First-principles data

With r2SCAN+SOC, we obtain for AlHf<sub>5</sub>N<sub>4</sub> in I4/m, tetragonal (at p = 6 GPa) a calculated bandgap of 0.00 eV.

With r2SCAN+D3(BJ), we obtain for Sn<sub>2</sub>ZrSe<sub>4</sub>Te<sub>2</sub> in P3m1, trigonal ((0001) plane strained biaxially by +1.5%, remaining dimensions unchanged) a calculated bandgap of 0.00 eV.

Calculations on ZnLa<sub>3</sub>N<sub>3</sub> in P4/mmm, tetragonal with PBEsol yield a calculated bandgap of 0.00 eV.

Calculations on PbO in Imm2 (+1.6% biaxial strain in the (001) plane, other dimensions held) with PBEsol+D3(BJ) yield a calculated bandgap of 1.22 eV. Measurements on unstrained PbO (α-PbO litharge, tetragonal, P4/nmm) find a band gap of 1.92 eV.

With r²SCAN, we obtain for TaNb2Au3 in P4/mmm a calculated bandgap of 0.00 eV.

With HSE12s, we obtain for β-Nb2C in P-31m a calculated bandgap of 0.00 eV. In the lab, NbC0.5 (alloy, orthorhombic) shows a band gap of 0 eV (a metal, no gap).

Calculations on Sc<sub>2</sub>RbBr<sub>7</sub> in Cmmm, orthorhombic with r2SCAN+D3(BJ)-ATM yield a calculated bandgap of 2.16 eV.

Calculations on Li<sub>2</sub>Na<sub>2</sub>Cs<sub>4</sub>TeSe<sub>3</sub> in Fmm2, orthorhombic with optB88-vdW yield a calculated bandgap of 2.13 eV.

Calculations on CaMg<sub>3</sub>O<sub>4</sub> in Pmmm, orthorhombic with LDA yield a calculated bandgap of 3.97 eV.

With vdW-DF-cx, we obtain for IrV<sub>3</sub>Zr<sub>2</sub> in R-3m, rhombohedral a calculated bandgap of 0.00 eV.

With HSE12s, we obtain for InCu<sub>2</sub>AgS<sub>4</sub> in I-42m, tetragonal (at the lattice parameters of AgCu<sub>2</sub>GaS<sub>4</sub>) a calculated bandgap of 0.00 eV.

With DD-r2SCANH, we obtain for ordered In0.5Al0.25Ga0.25P0.75As0.25 in #8 (+1% equibiaxial strain in (010)) a calculated bandgap of 1.76 eV.

Calculations on Ga<sub>2</sub>AsSb in Pmm2, orthorhombic (at the lattice parameters of Al<sub>2</sub>AsSb) with LAK yield a calculated bandgap of 0.34 eV. Experiment gives unstrained GaAs0.5Sb0.5 (alloy, F-43m) a band gap of 0.81 eV.

With LDA, we obtain for CsSnFBr2 in P21/m (at 6 GPa) a calculated bandgap of 2.72 eV.

With r2SCAN+SOC, we obtain for Cu2ZnSnS3Se in P1 (+2% uniaxial strain along [010], other dimensions held) a calculated bandgap of 0.31 eV.

With BLYP, we obtain for Ga<sub>2</sub>Ir<sub>2</sub>YMg in P-3m1, trigonal ((0001) plane strained biaxially by +2%) a calculated bandgap of 0.00 eV.

Calculations on SrNbO3 in R-3c with HISS yield a calculated bandgap of 0.00 eV.

Calculations on Cu<sub>5</sub>Ag in P4/mmm, tetragonal with HISS yield a calculated bandgap of 0.00 eV.

With DD-PBE0+SOC, we obtain for BeCs<sub>4</sub>As<sub>2</sub> in R-3m, rhombohedral a calculated bandgap of 1.97 eV.

Calculations on In<sub>3</sub>AlN<sub>2</sub>PAs in Pm, monoclinic with r²SCAN yield a calculated bandgap of 0.00 eV.

Calculations on AlB<sub>2</sub>N<sub>3</sub> in Cm, monoclinic with PBEsol0 yield a calculated bandgap of 4.66 eV.

With HSE06, we obtain for IrRh<sub>3</sub>Mg<sub>4</sub> in R-3m, rhombohedral a calculated bandgap of 0.00 eV.

With BEEF-vdW, we obtain for LaFAt<sub>2</sub> in R3m, rhombohedral a calculated bandgap of 1.91 eV.

Calculations on Ag<sub>2</sub>SbAlSe<sub>4</sub> in I-4, tetragonal with HSE06 yield a calculated bandgap of 1.54 eV.

With PBEsol+DMFT, we obtain for ScRuCo2C in P4/mmm a calculated bandgap of 0.00 eV.

Calculations on Al<sub>3</sub>GaP<sub>3</sub>As in Pmm2, orthorhombic with DD-r2SCANH yield a calculated bandgap of 2.31 eV.

Calculations on InNi<sub>2</sub>Ti<sub>2</sub>Sb in I-42d, tetragonal with PBEsol+DMFT yield a calculated bandgap of 0.32 eV.

With HSE06, we obtain for IrSbTe in P2<sub>1</sub>3, cubic a calculated bandgap of 1.23 eV.

Calculations on Co<sub>3</sub>RuSc<sub>2</sub> in R-3m, rhombohedral with WC yield a calculated bandgap of 0.00 eV.

Calculations on ZnMgO<sub>2</sub> in P4/nmm, tetragonal ((001) plane strained biaxially by -3%) with DD-RSH-CAM yield a calculated bandgap of 5.38 eV. In the lab, ZnMgO2 (alloy, P63mc) shows a band gap of 4.5 eV (film).

Calculations on K3AgTe in P63/m with optB88-vdW yield a calculated bandgap of 0.00 eV.

Calculations on Ta2Si in I4/mcm (+1.2% uniaxial strain along [100]) with OFR2 yield a calculated bandgap of 0.00 eV. In experiments on unstrained Ta2Si (I4/mcm), the band gap is 0 eV (metallic, no gap).